[DD-r2SCANH with spin-orbit coupling] Cu2Mg7Zn19Te27 (Imm2): calculated VBM–CBM gap = 2.08 eV
[r2SCAN, harmonic] Ti2Si (I4/mcm, #140): frequency of the lowest-lying optic mode at the Brillouin-zone centre (r²SCAN, imaginary taken as negative) = 167 cm-1, highest optical phonon frequency at the Gamma point calculated with r2SCAN without LO/TO splitting = 453 cm-1, lowest r2SCAN vibrational frequency among modes that double the unit cell (negative for an imaginary mode) = 118 cm-1, max. imag. phonon freq. (r2SCAN, listed as negative, 0 if none) = 0 cm-1, highest frequency in the r²SCAN phonon dispersion = 453 cm-1, mode-averaged phonon frequency ω_avg from the r2SCAN meta-GGA = 269 cm-1
[r²SCAN] (20-21)-oriented Be3Rh2I12 surface (P622, #177): γ_surf = 0.10 J/m^2
[r²SCAN] TiPt6Bi (R-3m, #166), non-spin-polarized: mean atomic volume = 17.3 Å^3/atom
[r²SCAN] HfGeO4 (C2, #5): bulk modulus B = 223 GPa; vs measured: HfGeO4 (I41/a): bulk modulus = 242 GPa (high-pressure angle-dispersive powder X-ray diffraction)
[r²SCAN] kotulskite (PdTe): mean atomic volume = 21.7 Å^3/atom; vs measured: volume = 21.17 Å³/atom (diffraction)
[r²SCAN] G-phase Sc6Co16Si7: largest site-resolved magnetic moment = 1.23 Bohr magnetons, μ_0M_s = 0.00 T, absolute spin polarisation at the Fermi level = 0.00 %, energy of the lowest non-ferromagnetic order relative to the ferromagnetic state = -17 meV per magnetic atom
[r²SCAN] Sc3Mg2Mo6In4C6 (P-3c1, #165): bulk modulus B = 126 GPa